Q: What does PBEsol give for hexagonal Mn<sub>2</sub>MoN (P-6m2, #187)?
A: The volume is 10.3 Å³ per atom.

Q: What does HSE06 give for orthorhombic Al<sub>2</sub>TiO<sub>5</sub> (Pnnm, #58) (+1% equibiaxial strain in (010))?
A: The lattice constant a is 7.912 Å, the lattice constant b is 8.136 Å, the lattice constant c is 5.870 Å, the density is 3.196 g/cm³, the mean distance to the nearest neighbour is 1.827 Å and the shortest distance from Ti to its first shell of neighbours is 1.772 Å.
In the lab, unstrained Al2TiO5 (tielite (pseudobrookite type), Cmcm) shows a density of 3.73 g/cm³.

Task: estimate the PBEsol result for chalcopyrite-type CuPN<sub>2</sub> (+1.6% equibiaxial strain in (100), other strain components zero) (remark: doubtful).
Answer: hole mass (harmonic mean over directions) 1.784 m_e

Task: estimate the LDA+SOC result for tetragonal Ti<sub>2</sub>CoAl<sub>5</sub> (P4/mmm, #123) (pressure: 1.5 GPa).
Answer: density of states within about 0.2 eV of the Fermi level 0.677 states/eV per atom, largest spin moment on one atom 0.314 μB and largest orbital moment on one atom, in size 0.023 μB

Q: What does HSE06 give for tetragonal Pb<sub>4</sub>GeSTe<sub>4</sub> (I4mm, #107)?
A: The calculated smallest direct gap is 0.693 eV.

Task: estimate the r2SCAN+SOC result for trigonal Pt<sub>2</sub>ZnAl<sub>2</sub> (P-3m1, #164) (pressure: 8 GPa).
Answer: density of states within about 0.2 eV of the Fermi level 0.287 states/eV per atom

Q: What does PBEsol give for Nb4Ga3Al (Pmm2)?
A: The bulk modulus is 166 GPa.

Task: estimate the r2SCAN+rVV10+SOC result for tetragonal Ni<sub>3</sub>Ga (I4/mmm, #139) (uniaxial strain ε = +0.75% along [110]) (remark: doubtful: the average over energy may be far from the value at the Fermi level itself, and can even change the other way).
Answer: density of states within about 0.2 eV of the Fermi level 1.282 states/eV per atom

Task: estimate the SevenNet-0+D3(BJ) (machine-learned potential) result for rutile TiO<sub>2</sub> (P4<sub>2</sub>/mnm, #136).
Answer: energy relative to the P63/mmc structure -168.1 meV/atom

Q: What does PBEsol give for MnAuSe4 (P2/m) (spins parallel)?
A: The volume is 20.7 Å³ per atom.

Q: What does vdW-DF-C09 give for LaFeO3 (Imma)?
A: The largest spin moment on one atom is 3.584 μB.
When LaFeO3 (orthorhombic perovskite, Pnma) is measured, the ordered moment is 4.6 μB (for Fe).

Task: estimate the r2SCAN result for monoclinic V<sub>3</sub>MnO<sub>8</sub> (Cm, #8).
Answer: lattice constant a 11.78 Å, lattice constant b 3.707 Å, lattice constant c 6.499 Å, density 4.097 g/cm³, mean distance to the nearest neighbour 1.780 Å and β of the conventional cell 106.4 °

Task: estimate the r2SCAN result for monoclinic ordered PtSi<sub>0.25</sub>Ge<sub>0.75</sub> (Pm, #6) (-2% equibiaxial strain in (100)).
Answer: density of states within about 0.2 eV of the Fermi level 0.234 states/eV per atom, energy relative to the unstrained cell 9.602 meV/atom and mean in-plane stress, positive in tension -4.682 GPa

Task: estimate the HSE06+D3 result for AlBrI2 (P-1).
Answer: calculated band gap 4.24 eV

Task: estimate the rVV10 result for C8H6Se2 (P21/c) (on the lattice of C8H6S2).
Answer: lowest optical phonon at the zone centre (negative if imaginary) 39.07 cm⁻¹

Task: estimate the vdW-DF-cx result for hexagonal LiZrPd<sub>2</sub> (P6<sub>3</sub>/mmc, #194).
Answer: density of states within about 0.2 eV of the Fermi level 0.499 states/eV per atom